Formula, Symmetry, Case, Theory, Remark, Computed bandgap [eV], observed
Ba2ScAuO6 (barium scandium gold oxide), Fm-3m, -, HISS, -, 3.81, -
c-boron nitride, -, -, DFT-HSE06, -, 5.81, "band gap 6.36 eV (cubic, indirect)"
In2Al3N5, R3m, +1% biaxial strain in the (0001) plane, DD-RSH-CAM, -, 2.53, -
Al4PAs2Sb, I-42m, +2% uniaxial strain along [100], DD-RSH-CAM, -, 1.74, -
In4Al2NSb3As2, Pm, -, HSEsol, -, 0.00, -
Sr2CaAg intermetallic, P4mm, -, DFT-PBEsol, -, 0.00, -
Mg2SiO4, P-3m1, +2.4% uniaxial strain along [11-20], DFT-HSE06, -, 6.59, "unstrained Mg2SiO4 (forsterite, Pnma): band gap 8.4 eV (single crystal)"
Ti3ReNi2 intermetallic, P4/mmm, +1.5% uniaxial strain along [100], DFT-r2SCAN, -, 0.00, -
SrBa2SeO6, Fm-3m, -, DD-RSH-CAM, -, 6.34, -
RbNa2TaSe4, I-42m, -, DFT-HSE06, -, 2.90, -
Al2In4PSb5, P3m1, -3% biaxial strain in the (0001) plane, DFT-r2SCAN, -, 0.00, -
BaLaCu2As2 (barium lanthanum copper arsenide), P-3m1, -, DFT (LDA), -, 0.00, -
Ga3P2Sb, P-4m2, on the lattice of Al3P2Sb, r2SCANh, -, 1.23, "Ga3P2Sb (alloy, F-43m): band gap 1.7 eV (film, spectroscopic ellipsometry)"
LiIrTe2 (lithium iridium telluride), P-3m1, -, WC, doubtful: the gap is so narrow that the bands may be crossed or inverted, 0.10, -
solid hydrogen peroxide (HO), P41212, at 2 GPa, MGGAC, -, 6.05, -
MgS, R3m, -, evGW@r2SCAN, -, 5.89, -
TiTaCu intermetallic, P4/nmm, -, r2SCAN+SOC, -, 0.00, -
Mg2HgN2 (magnesium mercury nitride), I4/mmm, -, DFT-HSE06, doubtful, 0.38, -
GaAlSb2O8, P2, -, DFT-HSE06, -, 3.70, -
LiScPtSi, F-43m, -, WC, -, 1.23, -
InS, Pnnm, -, LC-ωPBE, -, 6.70, band gap 1.9 eV (orthorhombic)
Au2AsPO8, C2, -, DFT-HSE06, -, 3.60, -
Al3P2As, Imm2, +1.5% biaxial strain in the (100) plane, DFT-HSE06, -, 2.03, -
Ba3SrO4 (barium strontium oxide), Pm-3m, -, ωB97X, -, 8.39, -
SrPdCuGe2, I-4m2, at 16 GPa, DFT-HSE06, -, 0.00, -
NaLaPbSeTe2, Cmcm, -, DFT-HSE06, -, 1.64, -
V2CuS4 (vanadium copper sulfide), Imm2, -, OFR2, -, 0.00, "V2CuS4 (spinel, Fd-3m): band gap 0 eV (a metal, no gap)"
ScSF, Pnma, -, DD-r2SCANH, -, 3.61, -
GaAlN2 (gallium aluminum nitride), P-4m2, "+1.6% biaxial strain in the (001) plane, other dimensions held", QSGW, doubtful: the differences between the cells may be largely numerical noise or rounding, 4.68, -
Ga4BP5, I-4m2, -, HSEsol, -, 1.34, -
CuAu-ordered AlGaAs2, -, -, DD-r2SCANH, -, 1.89, -
Zn3Hg2Te5 (zinc mercury telluride), R3m, -, r2SCAN+SOC, -, 0.27, -